Simulation summary

formula; symmetry; system; functional; remark; result; experimental value
Sc2TaVAl2As2; Pm; -; PBEsol; -; electronic DOS in a window of about ±0.2 eV centered on the Fermi energy 0.368 states/eV per atom; -
AgSbO2; P4mm; -; PBE0@PBE; doubtful: the step to a band edge, which was taken from another method's bands, may not hold here; calculated smallest direct gap 2.970 eV; -
Ge2SiN4; R3m; -0.75% biaxial strain in the (0001) plane; PET-OMat-S (machine-learned potential); -; "energy relative to the unstrained structure 2.204 meV atom⁻¹; ⟨σ_∥⟩ (tension positive) -4.977 GPa"; -
TaNbC2; P-6m2; -2.4% biaxial strain in the (0001) plane, other dimensions held; r2SCAN+SOC; -; "electronic DOS in a window of about ±0.2 eV centered on the Fermi energy 0.731 states/eV per atom; Fermi-surface average of v_F 3.652 10⁵ m/s; energy relative to the unstrained structure 30.03 meV atom⁻¹; ⟨σ_∥⟩ (tension positive) -18.25 GPa"; -
PbBiFeTiO6; Imm2; +1% biaxial strain in the (001) plane; r²SCAN; -; "distance from bismuth to the furthest atom in its first coordination sphere 2.278 Å; relative change in the (001) interplanar spacing -1.905 %"; -
WMoSe2Te2; P21/m; +0.8% biaxial strain in the (001) plane; PBE+D3(BJ); -; atomic volume 22.9 Å3/atom; -
NbSnPtS6; Cm; -; PBE+D3(BJ); -; electronic DOS in a window of about ±0.2 eV centered on the Fermi energy 0.401 states/eV per atom; -
Ba2TiSi2O8; P4bm; -0.75% biaxial strain in the (100) plane; PET-MAD-S 1.6 (machine-learned potential); -; atomic volume 14.6 Å3/atom; unstrained Ba2TiSi2O8 (P4bm): volume 14.54 Å³/atom (diffraction)
TiSnSe4; -; nanosheet, -1% biaxial strain in its plane; PET-OMat-S (machine-learned potential); -; "energy relative to the unstrained structure 1.760 meV atom⁻¹; avg. in-plane σ_2D (tension > 0) -0.712 N/m"; -
Pb2ZrHfO6; P4mm; -; HSE06; -; calculated VBM–CBM gap 3.27 eV; -
Ge; -; nanosheet; PBE+D3(BJ); -; lowest ω_opt(Γ) (< 0 if imaginary) -144.4 cm^-1; -
Ga2AlAs2Sb; Imm2; -; r²SCAN; -; lowest ω_opt(Γ) (< 0 if imaginary) 63.15 cm^-1; -
Li3AuO; Pm-3m; -; PBEsol; -; "isotropic Poisson ratio (VRH) 0.236; longitudinal wave speed c_L in a polycrystal 4.016 km/s; transverse elastic wave velocity in the polycrystal 2.361 km/s; Debye characteristic temperature from elastic data 341.2 K"; -
ScInAl2N4; Aem2; -; PET-OMat-S (machine-learned potential); -; "transverse elastic wave velocity in the polycrystal 4.117 km/s; Debye characteristic temperature from elastic data 584.7 K"; -
ordered PbS0.2Te0.8; I4/mmm; -; PBE; -; m_e* 0.19 m_e; -
stannite-type Cu2CoSiS4; -; +0.8% biaxial strain in the (001) plane; optB88-vdW; -; "electronic DOS in a window of about ±0.4 eV centered on the Fermi energy 0.378 states/eV per atom; largest local spin magnetic moment μ_spin 2.092 μ_B"; -
Li10Mn3F16; R-3m; -; PBE+U; -; "lattice parameter a 6.062 Å; c lattice constant 28.66 Å"; -
Ta2VC3; Immm; -; r2SCAN+rVV10; -; electronic DOS in a window of about ±0.2 eV centered on the Fermi energy 0.421 states/eV per atom; -
MgZn3O4; P3m1; -; MACE-MPA-0 (machine-learned potential); -; atomic volume 12.3 Å3/atom; -
YCo3Ga2; P6/mmm; -; PBE; -; atomic volume 14.9 Å3/atom; volume 15.18 Å³/atom (diffraction)
Tl4Ga4SSe7; Pm; -; rev-vdW-DF2; -; mean bond length between the Tl site and its 4 nearest neighbours 2.731 Å; -
PdNi3Sn4; Pm; -; r²SCAN; -; electronic DOS in a window of about ±0.2 eV centered on the Fermi energy 0.271 states/eV per atom; -
Bi2Se3; Pnma; -1.5% biaxial strain in the (010) plane; PBE+D3(BJ); -; m_e* 0.31 m_e; unstrained Bi2Se3 (R-3m): electron mass 0.16 m_e (density-of-states, from transport, extrapolated to band edge)
RuWCN; P3m1; -; PBEsol; -; E_form 0.04 eV atom⁻¹; -